Computed values

| compound | symmetry | case | method | remark | result | experiment |
|---|---|---|---|---|---|---|
| B3 aluminum phosphide | - | - | PBEsol | - | static εr 10.5 | static permittivity 9.8 (zincblende) |
| MgP2TiS6 | - | 2D slab | HSEsol | not the ground state | net magnetization 0.20 μ_B/atom | - |
| Sc2O3 | Ia-3 | on the lattice of Lu2O3 | PBEsol | - | average distance from the Sc site to its 6 nearest neighbors 2.211 angstrom | - |
| Ti2CoNiSi2 | Amm2 | (010) plane strained biaxially by -1.5% | PBEsol | - | theoretical band-gap energy 0.00 eV | - |
| W3Mo2N5 | Cm | (100) plane strained biaxially by +0.5% | r2SCAN | - | maximum distance from N to its first-shell neighbors 2.283 angstrom; lattice strain perpendicular to the (100) planes -0.437 % | - |
| TlGaSeTe | Fmmm | - | PBE | - | electron effective mass 0.44 mₑ | - |
| PbSiP2 | R3m | at 2 GPa | PBE+D3(BJ) | doubtful: the k-mesh, or the interpolation on it, may be too coarse | atomic volume 24.1 Å³/atom | - |
| Al2WMo | C2/m | (001) plane strained biaxially by +2% | r2SCAN | - | atomic volume 15.6 Å³/atom | - |
| In3Cu5O4 | Cm | - | MACE-MPA-0 (machine-learned potential) | - | formation enthalpy -0.55 eV per atom | - |
| antiperovskite La3InN | Pm-3m | - | SevenNet-l3i5 (machine-learned potential) | - | formation enthalpy -0.90 eV per atom | - |
| Sr2ZnN2 | I4/mmm | - | HSE06@PBE | - | theoretical band-gap energy 1.75 eV | - |
| HfZrTi2Si4 | Pm | - | revTPSS | - | near-Fermi-level density of states (DOS, window half-width ≈ 0.2 eV) 0.272 states/eV per atom | - |
| SbFeO2S | Pmm2 | - | optB88-vdW | - | near-Fermi-level density of states (DOS, window half-width ≈ 0.2 eV) 0.389 states/eV per atom; spin polarization ratio near the Fermi energy -6.64 %; largest on-site spin moment 2.592 μB | - |
| rock-salt PbTe | Fm-3m | - | HSE06 | - | theoretical direct gap Eg,dir 1.204 eV | smallest direct gap 0.32 eV (rocksalt, 300 K) |
| NaBiHf2O6 | P4/mmm | - | SevenNet-0+D3(BJ) (machine-learned potential) | - | frequency of the lowest Γ-point optical mode (negative values denote imaginary frequencies) -161.9 cm-1 | - |
| alpha-alumina | R-3c | (0001) plane strained biaxially by -3.6% | PBE | - | length of lattice vector a 4.635 angstrom; lattice parameter c 13.35 angstrom; calculated density 4.090 g cm⁻³; avg. NN distance rNN 1.835 angstrom; d_min(O–first shell) 1.835 angstrom; maximum distance from O to its first-shell neighbors 1.957 angstrom | unstrained Al2O3 (corundum, R-3c): density 4 g/cm³ (298 K); unstrained Al2O3 (sapphire, R-3c): a = 4.763 Å |
| InGa3Sb4 | R3m | external pressure of 2 GPa | HSE06 | - | theoretical band-gap energy 0.37 eV | Ga0.75In0.25Sb (alloy, F-43m) at ambient pressure: band gap 0.5 eV (polycrystal, 300 K, electrical and optical) |
| Fe4MgPb | P-6m2 | external pressure of 10 GPa | PBEsol | - | length of lattice vector a 4.261 angstrom; lattice parameter c 5.062 angstrom; calculated density 9.490 g cm⁻³; avg. NN distance rNN 2.456 angstrom; first-shell ⟨d⟩ at the Fe site 2.692 angstrom | - |
| Cd2SSe | Cm | - | Stillinger-Weber (force field) | - | relative energy taking the Cm atomic ordering with 44% unlike-species pairs as zero 0.664 meV atom⁻¹ | - |
| CuO | Cmce | -2.4% biaxial strain in the (001) plane | LDA | - | near-Fermi-level density of states (DOS, window half-width ≈ 0.2 eV) 0.799 states/eV per atom | - |
| Cd3ZnTe4 | Cm | +3% biaxial strain in (001), no Poisson relaxation | r2SCAN | - | avg. NN distance rNN 2.798 angstrom; d_min(Cd–first shell) 2.841 angstrom; maximum distance from Cd to its first-shell neighbors 2.912 angstrom | - |
| Zr3Si3P8 | P-6 | external pressure of 10 GPa | PBEsol | - | near-Fermi-level density of states (DOS, window half-width ≈ 0.4 eV) 0.403 states/eV per atom | - |
| NaVO2 | R-3m | +3% biaxial strain in (001), no Poisson relaxation | PBEsol | not the ground state | largest on-site spin moment 1.830 μB; total energy per atom referenced to zero strain 16.41 meV atom⁻¹; average of the two in-plane principal stresses (tension taken as positive) 8.158 GPa | unstrained NaVO2 (C2/m): ordered moment 0.98 μB (powder, for V) |
| Ta2W2CN | P2/m | uniaxial strain ε = +1.5% along [100] | r2SCAN | - | near-Fermi-level density of states (DOS, window half-width ≈ 0.2 eV) 0.433 states/eV per atom; total energy per atom referenced to zero strain 2.069 meV atom⁻¹; σ_uniaxial (tensile > 0) 3.869 GPa | - |